* Ge₅Sn [No. 119]: DFT-PBEsol average volume per atom 24.7 Å3/atom
* pyrite-type zinc dioxide, biaxially strained by -3% in the (001) plane: DFT-PBEsol average volume per atom 9.3 Å3/atom
* Mg₂GeSiP₄ [No. 82]: DFT-r2SCAN average volume per atom 21.4 Å3/atom
* ordered Ta₀.₅Nb₀.₅Co₃ [No. 225]: DFT-HSE06 average volume per atom 11.5 Å3/atom
* La2PtPdP2 [P-6m2], +2% biaxial strain in the (0001) plane: PET-OMat-S (machine-learned potential) average volume per atom 21.7 Å3/atom
* intermetallic YAuAg [No. 63]: DFT-PBEsol average volume per atom 20.8 Å3/atom
* CdSc₄P₄S [No. 160]: PET-OMAD-S (machine-learned potential) average volume per atom 25.2 Å3/atom
* zirconium vanadium nitride (Zr₃VN₂) [No. 38]: DFT-PBEsol average volume per atom 14.3 Å3/atom
* galena (lead monosulfide): PET-MAD-S 1.6 (machine-learned potential) average volume per atom 26.8 Å3/atom [experiment: volume = 26.06 Å³/atom (250 K, diffraction)]
* CdHg₂STe₂ [No. 21]: DFT-PBEsol average volume per atom 27.7 Å3/atom
* gold indium gallium selenide (Au₂InGaSe₄) [No. 82]: HISS+SOC average volume per atom 25.5 Å3/atom
* Zr₃Nb₃SiAs₂ [No. 189]: DFT-r2SCAN average volume per atom 18.2 Å3/atom
* Zr3NiO [Cmcm], -0.75% biaxial strain in the (010) plane: PET-OMAD-S (machine-learned potential) average volume per atom 15.5 Å3/atom
* intermetallic TaW₂Ru₂ [No. 139]: r2SCAN+SOC average volume per atom 15.7 Å3/atom
* intermetallic CoPt₄Ni [No. 123], uniaxial strain ∥ [100]: +0.75%: HISS average volume per atom 14.3 Å3/atom
* LuScSe₂O₆F₂ [No. 6]: SevenNet-l3i5 (machine-learned potential) average volume per atom 15.5 Å3/atom
* MgGePAs [R3m]: DFT-PBEsol average volume per atom 23.8 Å3/atom
* RbIF [No. 139]: PET-MAD-S 1.6 (machine-learned potential) average volume per atom 30.3 Å3/atom
* ordered Cs₀.₂₅K₀.₇₅Cl [No. 65]: PET-OMAD-S (machine-learned potential) average volume per atom 33.2 Å3/atom
* Rh (elemental rhodium) [No. 194], biaxially strained by -1% in the (0001) plane: DFT (LDA) average volume per atom 13.1 Å3/atom [experiment: unstrained Rh (Fm-3m): volume = 13.75 Å³/atom (diffraction)]
* Hg₄S₂SeTe [No. 38]: DFT-r2SCAN average volume per atom 29.2 Å3/atom
* rubidium manganese tin sulfide (Rb₂MnSnS₄) [No. 121]: DFT-HSE06 average volume per atom 27.6 Å3/atom
* La2Zn2GeIn [Amm2]: DFT-HSE06 average volume per atom 24.6 Å3/atom
* intermetallic Ni₂Al [No. 36], P = 10 GPa: MACE-MPA-0 (machine-learned potential) average volume per atom 11.3 Å3/atom
* ordered Na₁.₅Li₀.₅Se [No. 115]: DFT-r2SCAN average volume per atom 24.0 Å3/atom
* HfCl₂Br₂ [No. 13]: rVV10 average volume per atom 29.8 Å3/atom
* beryllium carbide (Be₂C₃) [No. 58], uniaxial strain ∥ [010]: +2.4%: DFT-r2SCAN average volume per atom 8.3 Å3/atom
* MgBeGe2As4 [I-4]: r2SCAN+rVV10+SOC average volume per atom 22.0 Å3/atom
* LaPO3 [R3m]: PET-OMAD-S (machine-learned potential) average volume per atom 15.8 Å3/atom
* BaSr3Mg2As3P [Cm]: DFT-r2SCAN average volume per atom 29.4 Å3/atom
* In₄GaP₄Sb [No. 160]: r2SCAN+D3(BJ) average volume per atom 26.0 Å3/atom
* barium vanadium nickel antimonide (BaVNiSb₂) [No. 119]: DFT-PBEsol average volume per atom 24.0 Å3/atom